DFT results

* Bi1 Br6 Li1 [R3̄]: PET-MAD-S 1.6 (machine-learned potential) bulk modulus B0 14 GPa
* Hf1 S8 Sn2 Zr1 [P3m1], biaxially strained by +1.6% in the (0001) plane: GLLB-SC calculated minimum direct band gap 2.583 eV
* Mn1 Ru3 [R3̄m]: DFT-r2SCAN (remark: not the ground state) net magnetization 1.49 Bohr magnetons per atom
* Ba1 F1 I1 [F4̄3m], at p = 4 GPa: DFT (LDA) volume 30.6 A^3/atom; vs lab value: Ba1 F1 I1 (P4/nmm) at ambient pressure: volume 28.74 Å³/atom (diffraction)